| formula | space group | case | functional | remark | result | experimental value |
|---|---|---|---|---|---|---|
| W2S3Se | No. 31 | Bi_Se defect, 1 in 4 | DFT (PBE) | doubtful: the moment doesn't fit the electron count, so bands are partly filled on this k-mesh | net spin magnetisation per cell 0.713 Bohr magnetons; max. atomic spin moment ms 0.194 Bohr magnetons | - |
| molybdenum diphosphide | No. 12 | - | MACE-MPA-0 (machine-learned potential) | - | bulk modulus B 167 GPa | MoP2 (Cmc21): bulk modulus 238 GPa (equation-of-state fit to compression data) |
| FeNiB2(010) surface | No. 11 | 10.6 Å film | r2SCAN meta-GGA | doubtful | computed energy band gap 0.00 eV | - |
| TiMo3N2(010) surface | No. 44 | 6.3 Å film | r2SCAN meta-GGA | - | surface formation energy 2.00 J/m2 | - |